Computed values

## orthorhombic ordered Sc₀.₇₅Al₀.₂₅N (Cmmm)
M05-2X results
calculated direct gap Eg,dir: 4.173 eV

## rhombohedral Al₂GaLuO₆ (R3m)
N12 results
calculated direct gap Eg,dir: 3.204 eV

## orthorhombic ordered CaSe₀.₂₅S₀.₅Te₀.₂₅ (Pmmm)
DD-r²SCANH results
calculated direct gap Eg,dir: 3.388 eV

## tetragonal AuCuCs₂Cl₆ (I4/mmm)
WC results
calculated direct gap Eg,dir: 0.883 eV

## trigonal ScAgS₂ (P3m1)
HSE06 results
calculated direct gap Eg,dir: 3.103 eV
hole eff. mass (directional harmonic avg.): 0.453 mₑ

## CdSiO3 (Ibam), on the lattice of ZnSiO3
GW (G0W0 from r²SCAN) results
calculated direct gap Eg,dir: 4.772 eV
lab value: unstrained CdSiO3 (P21/c): band gap = 5.1 eV (powder, 10 K, synchrotron UV-VUV luminescence excitation edge)

## LiZrRhSn (F-43m)
LDA (VWN) results
calculated direct gap Eg,dir: 1.887 eV

## rhombohedral ordered GeS₀.₅Te₀.₅ (R3m), 4 GPa
r²SCAN0 results
calculated direct gap Eg,dir: 1.026 eV

## tetragonal VAg₂KO₄ (I4̄2m)
r²SCAN0 results
calculated direct gap Eg,dir: 3.812 eV

## rhombohedral ordered SnCdS₀.₅Se₁.₅ (R3m)
HSE06 results
calculated direct gap Eg,dir: 0.622 eV

## tetragonal AlInBeSe₄ (I4̄)
mTASK results
calculated direct gap Eg,dir: 2.996 eV

## tetragonal ordered Ba₀.₅Sr₀.₅La₂CdO₅ (I422), lattice parameters set to BaSrLa₄Zn₂O₁₀ values
HSE06 results
calculated direct gap Eg,dir: 4.331 eV

## orthorhombic AsF₃ (arsenic trifluoride) (Pna2₁), 4.5 GPa
r²SCAN0+SOC results
calculated direct gap Eg,dir: 7.699 eV

## cubic La₂BaSe₄ (Fd3̄m)
LDA results
calculated direct gap Eg,dir: 2.311 eV

## tetragonal V₂LuLaO₈ (I4̄m2)
HSE06 results
calculated direct gap Eg,dir: 4.640 eV

## 2H-tin disulfide
LDA results
calculated direct gap Eg,dir: 1.545 eV
lab value: smallest direct gap = 2.88 eV (CdI2 type, single crystal, forbidden direct transitions, optical absorption)